Q: What does r2SCAN give for Ca7Si16O39 (space group R3)?
A: The average volume per atom is 15.6 Å³ per atom.

Q: What does r2SCAN give for Be2SiP2S (space group I-4m2)?
A: The average volume per atom is 16.0 Å³ per atom.

Task: estimate the r2SCAN+rVV10 result for TaHgSe2 (space group P-6m2).
Answer: average volume per atom 24.1 Å³ per atom

Q: What does r2SCAN+rVV10 give for Cs2BiSb (space group P21)?
A: The average volume per atom is 47.8 Å³ per atom.

Task: estimate the r2SCAN+U result for Mn7Sr8O22 (space group Cmce).
Answer: average volume per atom 12.6 Å³ per atom

Task: estimate the r2SCAN+rVV10 result for NdSr3Ge4O12 (space group Im-3m).
Answer: average volume per atom 11.3 Å³ per atom

Task: estimate the BEEF-vdW result for AlTiTaO6 (space group Pc).
Answer: average volume per atom 10.7 Å³ per atom

Q: What does HSE06 give for K2Ba7O16 (space group P-1)?
A: The average volume per atom is 18.2 Å³ per atom.

Task: estimate the r2SCAN+rVV10 result for Li2Ag4PbBr8 (space group C2/m).
Answer: average volume per atom 24.8 Å³ per atom

Task: estimate the r2SCAN result for Fe3Te (space group Pmmn).
Answer: average volume per atom 17.6 Å³ per atom

Q: What does r2SCAN+rVV10 give for SiP (space group P63/mmc)?
A: The average volume per atom is 20.6 Å³ per atom.
In the lab, SiP (Cmc21) shows a volume of 20.64 Å³/atom (293 K, diffraction).

Task: estimate the HSE06 result for Al4Si3N8 (space group R3m).
Answer: average volume per atom 10.3 Å³ per atom

Task: estimate the r2SCAN+rVV10 result for SnAgYSe3 (space group P3m1).
Answer: average volume per atom 25.2 Å³ per atom

Q: What does HSE06 give for LaSbSiO6 (space group P6_322)?
A: The average volume per atom is 12.5 Å³ per atom.

Q: What does r2SCAN give for NiTi2Si2 (space group C2/m)?
A: The average volume per atom is 13.8 Å³ per atom.

Q: What does r2SCAN give for KBa2SiO4F (space group I4/mcm)?
A: The average volume per atom is 16.6 Å³ per atom.

Q: What does r2SCAN give for Zn3Be4B12 (space group Pm-3n)?
A: The average volume per atom is 9.4 Å³ per atom.

Q: What does r2SCAN+rVV10 give for HfMgN2 (space group R-3m)?
A: The average volume per atom is 11.1 Å³ per atom.

Task: estimate the r2SCAN result for LaCrOS2 (space group Pnma).
Answer: average volume per atom 17.7 Å³ per atom
In the lab, it shows a volume of 17.41 Å³/atom (diffraction).

Task: estimate the r2SCAN result for RhPaGe (space group Pnma).
Answer: average volume per atom 19.0 Å³ per atom

Q: What does HSE06 give for PdRb2Te (space group Cmcm)?
A: The average volume per atom is 35.6 Å³ per atom.

Q: What does r2SCAN+rVV10 give for GeSiB5 (space group C2)?
A: The average volume per atom is 10.7 Å³ per atom.

Task: estimate the r2SCAN+rVV10 result for Ca5Na2Si4S8 (space group P-3m1).
Answer: average volume per atom 22.5 Å³ per atom

Q: What does r2SCAN give for Hf2CN2F6 (space group P4/mbm)?
A: The average volume per atom is 15.3 Å³ per atom.

Task: estimate the r2SCAN result for Li2Na2B2O5 (space group Cmcm).
Answer: average volume per atom 9.9 Å³ per atom
In the lab, it shows a volume of 10.07 Å³/atom (296 K, diffraction).

Task: estimate the r2SCAN+U result for Cu11Y6O24 (space group P-1).
Answer: average volume per atom 11.1 Å³ per atom

Task: estimate the r2SCAN+U result for NdCu3Al4O12 (space group Im-3).
Answer: average volume per atom 9.2 Å³ per atom

Task: estimate the r2SCAN result for ReZr8 (space group R-3).
Answer: average volume per atom 22.2 Å³ per atom

Q: What does r2SCAN+rVV10 give for SnSr3S4 (space group R3m)?
A: The average volume per atom is 27.0 Å³ per atom.

Q: What does r2SCAN give for SnTiF6 (space group R-3)?
A: The average volume per atom is 15.8 Å³ per atom.

Q: What does r2SCAN give for BiCdSiS4 (space group P4/nnc)?
A: The average volume per atom is 26.6 Å³ per atom.

Q: What does r2SCAN give for NiBa3C6 (space group P6_3/m)?
A: The average volume per atom is 23.0 Å³ per atom.